DFT results

crystal, space group, system, method, remark, top optical phonon [cm⁻¹], lab value
Sb3AsNb4O16, P1, -, DFT (r2SCAN), without LO-TO splitting, 910, -
Pd2ScMg2, No. 12, -0.8% [001] uniaxial strain, DFT (r2SCAN), without LO-TO splitting, 280, -
Na2Rb4AsP, No. 187, -, hybrid DFT (HSE06), without LO-TO splitting, 161, -
AuCuIn2O4, P-6m2, -, DFT (PBEsol), without LO-TO splitting, 690, -
RhLaCa2Sr, No. 123, -, hybrid DFT (HSE06), without LO-TO splitting, 182, -
CaFe2O4-type strontium indate, -, -, DFT (r2SCAN), without LO-TO splitting, 604, -
La4N2Se3, No. 15, -, DFT (r2SCAN), without LO-TO splitting, 521, -
CuHfSi2, No. 129, -, DFT (r2SCAN), without LO-TO splitting, 360, -
Al4MoTi, No. 38, -, DFT (PBEsol), without LO-TO splitting, 380, -
ThLi2K2O4, No. 12, -, DFT (PBEsol), without LO-TO splitting, 563, -
TaAgCu2, Fm-3m, -, DFT (PBEsol), without LO-TO splitting, 211, -
InY2CaC, No. 123, -, SevenNet-0 (machine-learned potential), without LO-TO splitting, 372, -
copper aluminum sulfide, No. 194, -, DFT-LDA, without LO-TO splitting, 508, "CuAlS2 (I-42d): highest zone-centre phonon 446 cm⁻¹ (single crystal, 300 K, Raman scattering)"
Rh2Ti2AsP, No. 115, -, HSEsol, without LO-TO splitting, 347, -
Al2Ag2La, No. 139, -, hybrid DFT (HSE06), without LO-TO splitting, 339, -
4H-elemental silver, -, -2.4% [11-20] uniaxial strain, DFT-LDA, without LO-TO splitting, 210, -
Ge7S2Se2Te3, C2/m, -, DFT (PBEsol), without LO-TO splitting, 198, -
NiCr4AgTe8, No. 216, -, DFT (r2SCAN), "doubtful: the run may have ended in a false, metastable or unconverged electronic or spin state; without LO-TO splitting", 240, -
In5Mg3Pt4, No. 215, -, hybrid DFT (HSE06), without LO-TO splitting, 237, -
Ir2Sc3Mg, No. 123, -, DFT (PBEsol), without LO-TO splitting, 320, -
Sn2TiO6, No. 162, in the ZrSn2O6 lattice, DFT (PBEsol), without LO-TO splitting, 611, -
Bi2Mg2Sr, No. 139, -, SevenNet-l3i5+D3(BJ) (machine-learned potential), without LO-TO splitting, 220, -
C2N2, Pbca, at 1 GPa, r2SCAN+D3(BJ), without LO-TO splitting, 2405, "C2N2 (Pbca) at ambient pressure: highest zone-centre phonon 2340 cm⁻¹ (20 K, Raman spectroscopy)"
AlSc2YN4, No. 65, -, DFT (PBEsol), without LO-TO splitting, 635, -